DFT results

Q: What does HISS give for Zr2InN (space group P63/mmc) (+1% uniaxial strain along [0001])?
A: The cell volume per atom is 17.3 Å^3/atom.

Task: estimate the r2SCAN+D3(BJ) result for Ag2O (space group R-3m).
Answer: cell volume per atom 14.0 Å^3/atom
Experimentally, Ag2O (Pn-3m) has a volume of 17.50 Å³/atom (diffraction).

Task: estimate the vdW-DF2 result for BiHf2N (space group #160).
Answer: cell volume per atom 19.2 Å^3/atom

Task: estimate the LAK result for Cr2GaC MAX phase (space group P63/mmc) (+3% uniaxial strain along [0001], other dimensions held).
Answer: DOS near EF (about ±0.2 eV) 0.653 states/eV per atom

Q: What does N12 give for Sc4BSb2 (space group I4/mmm) (-2% biaxial strain in the (100) plane)?
A: The computed energy gap is 0.00 eV.

Task: estimate the HLE17 result for MnLa2CdO6 (space group #148).
Answer: hole eff. mass (directional harmonic avg.) 2.192 m₀ and highest spin moment of any atom 3.029 μB

Q: What does PET-OMAD-S (machine-learned potential) give for ordered In0.25Ga0.75P0.25As0.5Sb0.25 (space group #1)?
A: The bulk elastic modulus is 59 GPa.

Q: What does DFT-HSE06 give for Sn5C (space group #69) (remark: doubtful: it includes the strain energy of another functional's geometry)?
A: The ΔHf is 0.78 eV atom⁻¹.

Q: What does DFT (LDA) give for IrCrCaGe2 (space group #119)?
A: The cell volume per atom is 17.0 Å^3/atom.

Q: What does DFT-PBEsol give for MgCaC2N4 (space group #166)?
A: The lowest optical phonon frequency at Γ (imaginary shown as negative) is 38.08 cm^-1, the mean electronic dielectric constant ε∞ is 3.502, the directionally averaged long-wavelength refractive index is 1.871 and the birefringence n∥ − n⊥ relative to the optic axis is 0.554.

Task: estimate the TASK result for AsCl5 (space group #12).
Answer: me* 0.76 m₀

Q: What does r2SCAN+rVV10 give for BeCdSeTe (space group #160)?
A: The cell volume per atom is 25.3 Å^3/atom.

Task: estimate the vdW-DF-cx result for TaW2Ga (space group Ama2) (on the lattice of TaW2Sn).
Answer: DOS near EF (about ±0.2 eV) 0.456 states/eV per atom

Q: What does DFT-HSE06 give for PdMnCo2 (space group #129) (remark: doubtful: it includes the strain energy of another functional's geometry)?
A: The ΔHf is -0.04 eV atom⁻¹.

Q: What does r2SCAN+D3(BJ) give for PtTaTe5 (space group #63) (biaxial ε∥ = -3%, (010) plane)?
A: The longest Ta–neighbour distance in the first coordination sphere is 2.921 angstrom and the (010) out-of-plane strain is 1.825 %.

Q: What does HSE06+D3 give for GeI4 (space group #121) (P = 6 GPa)?
A: The me* is 0.36 m₀.

Task: estimate the PET-OMAD-S (machine-learned potential) result for Pd4Lu (space group #87).
Answer: GH 50.90 GPa, Hill Young's modulus EH 136.9 GPa, C11 209.8 GPa, C12 114.6 GPa, C13 123.3 GPa and C33 184.5 GPa

Q: What does mTASK give for SiAs2O7 (space group #176) (using the SiP2O7 cell parameters)?
A: The computed energy gap is 5.92 eV.

Task: estimate the DFT-r2SCAN result for Cr2B (space group #70) (under uniaxial strain of +3% in the [100] direction).
Answer: longest B–neighbour distance in the first coordination sphere 2.244 angstrom and average strain perpendicular to the loading direction -0.618 %

Task: estimate the DFT-r2SCAN result for Al2Mo5 (space group R-3m).
Answer: cell volume per atom 15.4 Å^3/atom

Q: What does optB88-vdW give for HfTiMoPd (space group P4mm)?
A: The cell volume per atom is 17.0 Å^3/atom.

Q: What does PET-OMat-S+D3(BJ) (machine-learned potential) give for C8H6N2S6 (space group P21/c)?
A: The cell volume per atom is 13.0 Å^3/atom.
When it is measured, the volume is 13.60 Å³/atom (150 K, diffraction).

Task: estimate the DFT-HSE06 result for MoCoGaC (space group P63mc) (remark: without LO-TO splitting).
Answer: highest optical phonon frequency at Γ 639 cm^-1

Q: What does MACE-MPA-0+D3(BJ) (machine-learned potential) give for In7P5As2 (space group #119)?
A: The ΔHf is -0.18 eV atom⁻¹.